| Crystal | Space group | Case | Functional | Remark | Result | experiment |
|---|---|---|---|---|---|---|
| hexagonal Sr₃Nb₂CS₄ | P6₃/mmc | - | DFT (r2SCAN) | - | formation energy per atom -1.5 eV/atom | - |
| trigonal CrGe₄ | P-3m1 | - | DFT (r2SCAN) | - | formation energy per atom 0.0 eV/atom | - |
| trigonal Ga₂IrO₆ | P321 | - | DFT (r2SCAN) | - | shear modulus 93 GPa; Young's modulus E 242 GPa | - |
| triclinic Zn₄TiO₅ | P-1 | - | r2SCAN+U | - | density ρ 5.64 g/cm³; formation energy with respect to competing phases 87 meV/atom; N(E_F) 0.04 per eV per atom | - |
| Li2IrTeSe5 | P-1 | - | DFT (r2SCAN) | - | formation energy per atom -0.6 eV/atom | - |
| monoclinic Sr₂NiIrO₆ | C2/m | - | r2SCAN+U | - | max. atomic moment 1.68 Bohr magnetons; min(E_non-FM) − E_FM -10 meV per magnetic atom | - |
| tetragonal CuNiCoFeO₄ | P4/nmm | - | r2SCAN+U | - | density ρ 6.49 g/cm³; formation energy with respect to competing phases 146 meV/atom; N(E_F) 0.47 per eV per atom | - |
| trigonal Mn₂Te₂Se | P-3m1 | - | r2SCAN+rVV10 | - | density ρ 6.26 g/cm³; formation energy with respect to competing phases 8 meV/atom; E_coh 3.54 eV/atom; N(E_F) 0.25 per eV per atom | - |
| orthorhombic Ti₄GaB₆ | Cmmm | - | DFT (r2SCAN) | - | total magnetic moment per atom 0.0 μB per atom | - |
| hexagonal MgCoS₂ | P6₃/mmc | - | r2SCAN+rVV10 | - | total magnetic moment per atom 0.0 μB per atom | - |
| tetragonal Li₂YbGeTe₄ | I-42m | - | r2SCAN+rVV10 | - | shear modulus 12 GPa; Young's modulus E 31 GPa | - |
| 2H-TaSe2 | P63/mmc | no spin | r2SCAN+rVV10 | - | volume 22 Å^3/atom | TaSe2 (P63/mmc): volume 21.58 Å³/atom (diffraction) |
| LaMnB | P4/nmm | - | r2SCAN+rVV10 | the magnetic order is undecided | total magnetic moment per atom 0.8 μB per atom | - |
| Mg3SnP2Se2 | Pnma | - | r2SCAN+rVV10 | - | density ρ 3.63 g/cm³; formation energy with respect to competing phases 82 meV/atom; E_coh 3.53 eV/atom | - |
| CoInF7 | P21 | - | r2SCAN+U+rVV10 | - | max. atomic moment 0.81 Bohr magnetons; magnetic polarization J 0.00 T; min(E_non-FM) − E_FM -1 meV per magnetic atom | - |
| triclinic Mn₂WO₅ | P-1 | - | r2SCAN+U | - | volume 13 Å^3/atom | - |
| monoclinic TiTeF₈ | P2₁/c | - | r2SCAN+rVV10 | - | theoretical direct gap E_g^dir 4.37 eV | - |
| monoclinic K₃Cu₂Cl₉ | C2/c | - | DFT (r2SCAN) | - | shear modulus 5 GPa; Young's modulus E 13 GPa | - |
| monoclinic Rb₇Li₅Cd₃Mn₂Fe₂S₁₄ | Cm | - | hybrid DFT (HSE06) | - | theoretical band gap 2.1 eV | - |
| BaY2MnHPO2F2 | R3m | - | DFT (r2SCAN) | - | max. atomic moment 3.25 Bohr magnetons; magnetic polarization J 0.00 T; min(E_non-FM) − E_FM -249 meV per magnetic atom | - |
| cubic ferric oxide (Fe₂O₃) | Ia-3 | - | r2SCAN+U, by a search for non-collinear orders | - | net magnetic moment (non-collinear calculation) 0.00 μB per formula unit | - |
| SnSi6 | P-1 | - | DFT (r2SCAN) | - | formation energy per atom 0.1 eV/atom | - |
| hexagonal TaFe₄Si | P6₃mc | - | DFT (r2SCAN) | - | total magnetic moment per atom 1.4 μB per atom | - |
| GeTaO4 | Fmm2 | - | DFT (r2SCAN) | - | theoretical band gap 3.3 eV | - |
| orthorhombic Mn₇Ge₃ | Cmcm | - | r2SCAN+rVV10 | - | formation energy per atom -0.2 eV/atom | - |
| trigonal Mn₄Ta₂O₉ | P-3c1 | (10-10) surface plane | r2SCAN+U | - | surface energy per unit area 1.0 J m⁻² | - |
| monoclinic Zn₃In₄Te₉ | C2 | - | hybrid DFT (HSE06) | - | theoretical band gap 1.6 eV | - |
| BiAl3Te3 | C2221 | (010) surface | r2SCAN+rVV10 | - | surface energy per unit area 0.5 J m⁻² | - |
| Zr₂AlN MAX phase | - | - | hybrid DFT (HSE06) | - | formation energy per atom -1.2 eV/atom | - |
| HgCo4Te4 | I4/mmm | - | r2SCAN+rVV10 | - | volume 23 Å^3/atom | - |
| orthorhombic WFeSi₂ | Pbam | - | DFT (r2SCAN) | - | formation energy per atom -0.2 eV/atom | - |
| L-antimony(III) oxyfluoride | - | - | diffusion Monte Carlo on cohesion (with LDA's fixed nodes) | - | atomisation energy per atom calculated with diffusion QMC 4.00 eV/atom | - |